CoNi2Au3Sn6 [C2/m] was studied in MACE-MPA-0 (machine-learned potential), where its volume equals 20.2 Å³/atom.

Within SevenNet-l3i5 (machine-learned potential), TaNbCr3Ni [P2/m] is found to have a volume of 13.7 Å³/atom.

LuScC3N6 [R3] was studied in HSE12s, where its volume equals 14.4 Å³/atom.

Within r²SCAN, Mg2RhAu [P4/mmm] is found to have a volume of 15.9 Å³/atom.

TiSn3S8 [P2/m, no. 10] was studied in PET-OMAD-S+D3(BJ) (machine-learned potential) (remark: doubtful: it relaxed to a cell whose proportions differ from the given one's by over 8%), where its volume equals 20.1 Å³/atom.

Within PET-MAD-S 1.6 (machine-learned potential), Ag2Zn4AlGaSe8 [Amm2, no. 38] is found to have a volume of 23.7 Å³/atom.

Within HSE, ZnCdSe2 [Pmn21, no. 31] is found to have a volume of 27.1 Å³/atom.

Within GGA-PBEsol, Ni3Pt5Si4 [I-42m, no. 121] is found to have a volume of 14.1 Å³/atom.

Within GGA-PBEsol, chalcopyrite CuGaSe2 is found to have a volume of 21.5 Å³/atom. Experiment gives it a volume of 21.76 Å³/atom (293 K, diffraction).

Within GGA-PBEsol, Ti2CuH2 [I4/mmm, no. 139] is found to have a volume of 9.8 Å³/atom.

Within MACE-MPA-0 (machine-learned potential), Mg2Ir3Zn3 [Amm2, no. 38] is found to have a volume of 15.4 Å³/atom.

Within r2SCAN+rVV10, Sr2P [R-3m, no. 166] is found to have a volume of 42.2 Å³/atom.

K2TeI4 [I4/mmm, no. 139] was studied in PET-MAD-S 1.6 (machine-learned potential), where its volume equals 44.5 Å³/atom.

Within SevenNet-0 (machine-learned potential), In2O3 [Pbcn] is found to have a volume of 12.9 Å³/atom. In the lab, In2O3 (R-3c) shows a volume of 12.61 Å³/atom (diffraction).

D019 Ti3Sn [P63/mmc] was studied in PET-MAD-S 1.6 (machine-learned potential), where its volume equals 18.0 Å³/atom.

LuScCl4Br2 [C2, no. 5] was studied in optB88-vdW, where its volume equals 27.5 Å³/atom.

Within SevenNet-l3i5 (machine-learned potential), CsKGeF6 [C2, no. 5] is found to have a volume of 22.2 Å³/atom.

Within rev-vdW-DF2, Ti2F3I3 [Amm2, no. 38] is found to have a volume of 27.0 Å³/atom.

Al6Sb5As [P-62m, no. 189] was studied in GGA-PBEsol, where its volume equals 22.3 Å³/atom.

TiOsRuSi [F-43m] was studied in r²SCAN, where its volume equals 13.4 Å³/atom.

K2CdSnS4 [I-42m, no. 121] was studied in r2SCAN+D3(BJ), where its volume equals 24.9 Å³/atom.

Within GGA-PBEsol, SrMnO3 [Pm-3m, no. 221] is found to have a volume of 10.8 Å³/atom. As measured, SrMnO3 (P63/mmc) has a volume of 11.64 Å³/atom (diffraction).

Within r²SCAN, Sc5SnTe5 [C2/m, no. 12] is found to have a volume of 27.6 Å³/atom.

CdSnAsSb [Cm, no. 8] was studied in GGA-PBEsol, where its volume equals 30.9 Å³/atom.